Computed values

| crystal | symmetry | case | functional | remark | result | experiment |
|---|---|---|---|---|---|---|
| ordered BaZr0.5Ti0.5O3 | No. 225 | - | rev-vdW-DF2 | - | hole mass (harmonic mean over directions) 1.152 m_e | - |
| ordered Cd0.5Zn0.5WO4 | No. 3 | biaxially strained by +3% in the (100) plane | GGA-PBEsol | - | volume 12.1 Å³ per atom | - |
| hexagonal barium metatitanate | No. 194 | -2% axial strain in the [1-100] direction | GGA-PBE | - | volume 13.3 Å³ per atom | unstrained BaTiO3 (P63/mmc): volume 13.21 Å³/atom (296 K, diffraction) |
| CoPtNi2 | P4mm | - | GGA-PBE | - | energy of formation -0.02 eV per atom | - |
| ordered PbS0.25Se0.25Te0.5 | No. 25 | - | GGA-PBE | doubtful: the result may have an error that comes from the set-up or the analysis | mean electron mass 0.15 electron masses | - |
| Bi2FeAlO6 | No. 146 | +2.4% axial strain in the [1-100] direction | GGA-PBE | not the ground state | largest spin moment on one atom 3.918 μB; energy relative to the unstrained cell 0.989 meV/atom; uniaxial stress, positive in tension 0.330 GPa | - |
| aluminium nitride | No. 216 | +1% axial strain in the [001] direction | RPBE | - | volume 10.8 Å³ per atom | unstrained AlN (P63mc): volume 10.43 Å³/atom (diffraction) |
| BaCu2O2 | I41/amd | -3% biaxial strain in the (100) plane | PW91 | - | theoretical band gap 1.20 eV | - |
| 2H-carborundum | - | wurtzite-type initial configuration | r²SCAN | - | energy relative to the P3m1 structure 3.37 meV/atom | - |
| ordered Al0.2Sc0.8N | No. 87 | - | HSE03 | - | theoretical smallest direct gap 2.059 eV | - |
| InGa2Sb3 | No. 156 | - | RPBE | - | theoretical band gap 0.00 eV | - |
| CaZnO2 | No. 166 | - | MACE-MPA-0 (machine-learned potential) | - | bulk modulus 134 GPa | - |
| cubic potassium chlorostannate | - | - | r²SCAN | - | volume 27.8 Å³ per atom | volume 27.45 Å³/atom (diffraction) |
| TaNbN2 | P-6m2 | P-6m2 order with 50% unlike pairs | PET-MAD-S 1.6 (machine-learned potential) | - | volume 10.6 Å³ per atom | - |
| InSbSe2Te | No. 160 | at the lattice parameters of BiSbSe2Te | DFT-LDA | - | bulk modulus 23 GPa | - |
| Ba2TiSnO6 | No. 123 | biaxially strained by +1.5% in the (001) plane | GGA-PBE | - | volume 14.2 Å³ per atom | - |
| Bi2S3 | - | sheet, +2.4% biaxial strain in its plane | GGA-PBEsol | - | ionization potential 6.47 eV | - |
| Ta2W2CN | P2/m | - | MACE-MPA-0 (machine-learned potential) | - | bulk modulus 277 GPa | - |
| La4O3Se3 | No. 10 | - | MACE-MPA-0 (machine-learned potential) | without LO-TO splitting | top optical phonon 352 cm⁻¹ | - |
| HgBe3S3Se | No. 156 | - | GGA-PBEsol | - | lowest optical phonon at the zone centre (negative if imaginary) 38.56 cm⁻¹ | - |
| MgSn3 | No. 65 | - | PBE+D3(BJ) | doubtful: it includes the strain energy of another functional's geometry | energy of formation -0.08 eV per atom | - |
| BeCd4Zn3Te8 | Pm | - | PBE0@PBE | - | theoretical smallest direct gap 2.705 eV | - |
| Ti2NbN3 | No. 12 | biaxially strained by -2% in the (001) plane | MACE-MPA-0 (machine-learned potential) | - | volume 9.8 Å³ per atom | - |
| rock-salt stannous selenide | No. 225 | - | rev-vdW-DF2 | - | density 6.029 g/cm³; mean distance to the nearest neighbour 3.008 Å; lattice constant a 6.016 Å; mean distance from the Se site to its 4 nearest neighbours 3.008 Å | a = 6.02 Å (cF8); SnSe (orthorhombic, Pnma): density 6.179 g/cm³ (300 K) |